formula, symmetry, case, method, remark, result, expt.
CaMg2PBi, "P3m1, #156", (11-20) plane strained biaxially by +3.6%, GGA-PBEsol, -, length of lattice vector a 4.566 angstrom; lattice constant c 7.516 angstrom; mass per unit volume 4.149 g/cm^3; mean NN distance 2.775 angstrom; shortest Mg–neighbor distance in the first coordination shell 2.646 angstrom; largest Mg–ligand distance in the first coordination shell 2.847 angstrom, -
BiO2, P42/mnm, -, DFT-LDA, -, V/N 15.1 Å^3/atom, "BiO2 (P21/m): volume = 23.80 Å³/atom (298 K, diffraction)"
ordered Sn0.25Si0.75C, "P-43m, #215", (111) plane strained biaxially by +1%, mBJ+SOC, -, calculated Eg 2.33 eV, -
BaPbO2, "R-3m, #166", -, GGA-PBEsol, doubtful, V/N 23.5 Å^3/atom, -
ordered In0.25Al0.75Sb, "Amm2, #38", -, PET-MAD-S 1.6 (machine-learned potential), without LO-TO splitting, highest Γ-point phonon frequency 320 cm-1, -
Sn3V2O8, -, "sheet, +3.6% biaxial strain in its plane", GGA-PBE, -, electron effective mass 1.49 m₀, -
FePb2SbO6, "P4/mmm, #123", at a pressure of 4 GPa, r2SCAN meta-GGA, -, maximum atom-resolved spin moment 3.917 Bohr magnetons, -
Tb2Fe11Ni6, R-3m, -, GGA-PBE, -, length of lattice vector a 8.390 angstrom; lattice constant c 12.32 angstrom, -
ScCu2GaO4, "C2/m, #12", lattice fixed to that of ScCu2InO4, GGA-PBEsol, without LO-TO splitting, highest Γ-point phonon frequency 615 cm-1, -
PbCaH4, "Pmn21, #31", -, PET-OMat-S (machine-learned potential), -, V/N 13.1 Å^3/atom, -
CaPbTi2O6, "Pmm2, #25", -, GGA-PBEsol, doubtful, harmonic mean of the directional hole effective masses 1.387 m₀, -
Ca2CuNiO6, P4/mmm, -, SevenNet-l3i5 (machine-learned potential), without LO-TO splitting, highest Γ-point phonon frequency 553 cm-1, -